BeAlSiO4(OH) [P21/c]; r2SCAN0; electronic dielectric constant 2.62
spinel CdCr2O4 [Fd-3m]; PBEsol+U (remark: on the crystal relaxed again in that); electronic dielectric constant 5.37; vs measured: electronic permittivity 4.6 (cubic spinel, single crystal, infrared reflectivity fit)
thortveitite-type Mn2P2O7; LDA; electronic dielectric constant 3.72
perovskite BaZrS3 [Pnma]; r2SCAN0; electronic dielectric constant 6.94
BaTi4O9 [Pmmn], geometry: r2SCAN-rVV10; r²SCAN; electronic dielectric constant 5.22
X2-Y2SiO5 [C2/c]; r2SCAN+D3; electronic dielectric constant 3.32; vs measured: electronic permittivity 3.11 (least principal value, infrared generalized ellipsometry)
Bi2Mo3O12 [P21/c]; HSEsol; electronic dielectric constant 4.75
Ag6Mo10O33 [P-1]; HSE06+D3; electronic dielectric constant 4.30
spinel ZnGa2O4 [Fd-3m]; GGA-PBE; electronic dielectric constant 4.29; vs measured: electronic permittivity 3.78 (single crystal, infrared ellipsometry)
BaZnP2O7 [P-1], on the r2SCAN+rVV10 structure; r²SCAN; electronic dielectric constant 2.88
CuB2O4 [I-42d], on the r2SCAN+D4 structure; HSE (remark: on the structure from r²SCAN+D4); electronic dielectric constant 3.15
Gd-211 (BaGd2CuO5); LDA; electronic dielectric constant 9.20
sillenite-type Bi12GeO20; PBE0; electronic dielectric constant 5.24
HoFeO3 [Pnma]; PBE+U; electronic dielectric constant 6.26
Be3Al2Si6O18 beryl; LDA; electronic dielectric constant 2.54
seligmannite PbCuAsS3; GGA-PBEsol; electronic dielectric constant 10.7
B1 LiH; LDA; electronic dielectric constant 4.98; vs measured: electronic permittivity 3.61
TbFeO3 [Pnma]; B3LYP; electronic dielectric constant 5.32; vs measured: electronic permittivity 4.81 (orthorhombic perovskite, single crystal, along c, 300 K, infrared reflectivity fit)
β-GaS [P63/mmc]; r2SCAN+rVV10; electronic dielectric constant 5.88; vs measured: electronic permittivity 7.2 (in the basal plane, at 295 K, by far-infrared transmission, on a single crystal)
NdPO4 [P21/c]; LDA; electronic dielectric constant 3.59
8H hexagonal perovskite LiBa4Ta3O12; BLYP; electronic dielectric constant 4.50
scheelite-type PbWO4 [I41/a]; PBE0; electronic dielectric constant 4.24; vs measured: electronic permittivity 4.3 (single crystal, in the basal plane, 293 K, infrared reflectivity oscillator fit)
Sr2YTaO6 [P21/c]; r2SCAN0; electronic dielectric constant 3.68
B4C [Cm], geometry: r2SCAN-rVV10; r²SCAN; electronic dielectric constant 6.78
fersmite (CaNb2O6); BLYP; electronic dielectric constant 4.55
orthorhombic Sb2S3, geometry: r2SCAN-rVV10; r2SCAN+rVV10 with independent particles and r2SCAN+rVV10's gap; electronic dielectric constant 12.4; vs measured: electronic permittivity 9.5 (along c, 320 K, infrared reflectance)
alpha-LiZnPO4; PBE+D3; electronic dielectric constant 2.71
akermanite Ca2MgSi2O7; revPBE+D3; electronic dielectric constant 2.89
BaHo2CuO5 [Pnma]; revPBE+D3; electronic dielectric constant 6.38
Mg3(BO3)2 [Pnnm]; PBE0; electronic dielectric constant 2.70
CaCuP2O7 [P21/c], structure relaxed with r2SCAN+D4; HSE (remark: on the structure from r²SCAN+D4); electronic dielectric constant 2.85
BN [F-43m]; B3LYP; electronic dielectric constant 4.34; vs measured: electronic permittivity 4.5 (cubic, 300 K)